DFT results

[r²SCAN] TiAgAl (space group P63/mmc) (remark: doubtful: the average over energy may be far from the value at the Fermi level itself, and can even change the other way): density of states within about 0.2 eV of the Fermi energy = 0.905 states/eV per atom
[HSE06] Zr4PdHg (space group P4/mmm, tetragonal): density of states within about 0.2 eV of the Fermi energy = 0.593 states/eV per atom
[LDA] AuAl (space group Pnma, orthorhombic): density of states within about 0.2 eV of the Fermi energy = 0.235 states/eV per atom
[AM05] MgPt2Ni (space group Cmmm, orthorhombic), +6.75% shear strain between [010] and [100]: density of states within about 0.2 eV of the Fermi energy = 0.977 states/eV per atom, avg. Fermi velocity vF = 3.550 10⁵ m/s, maximum site-projected spin moment = 0.000 μ_B, E_strained − E_unstrained = 22.37 meV per atom, shearing stress = 7.691 GPa
[PBEsol] HfTi3Ge2 (space group I4mm): density of states within about 0.2 eV of the Fermi energy = 0.911 states/eV per atom, Voigt–Reuss–Hill shear modulus = 63.43 GPa, Hill-averaged Young's modulus = 164.9 GPa, elastic stiffness coefficient c11 = 176.8 GPa, elastic stiffness coefficient c12 = 131.4 GPa, elastic stiffness coefficient c13 = 83.68 GPa
[r²SCAN] L12 CrPd3 (space group Pm-3m, cubic), +2.25% shear strain between [110] and [001] (remark: not the ground state): density of states within about 0.2 eV of the Fermi energy = 1.361 states/eV per atom, avg. Fermi velocity vF = 2.710 10⁵ m/s, spin polarization near the Fermi level = 50.81 %, maximum site-projected spin moment = 3.438 μ_B, E_strained − E_unstrained = 1.935 meV per atom, shearing stress = 1.891 GPa
[r²SCAN] FeGe2 (space group I4/mcm, tetragonal): density of states within about 0.2 eV of the Fermi energy = 0.392 states/eV per atom, spin polarization near the Fermi level = -9.74 %, maximum site-projected spin moment = 2.006 μ_B [experiment: ordered moment 1.2 μB (tetragonal Al2Cu type, for Fe)]
[mBEEF] MoRu3Cu2 (space group P4/mmm, tetragonal), on the lattice of MoPt3Cu2: density of states within about 0.2 eV of the Fermi energy = 1.357 states/eV per atom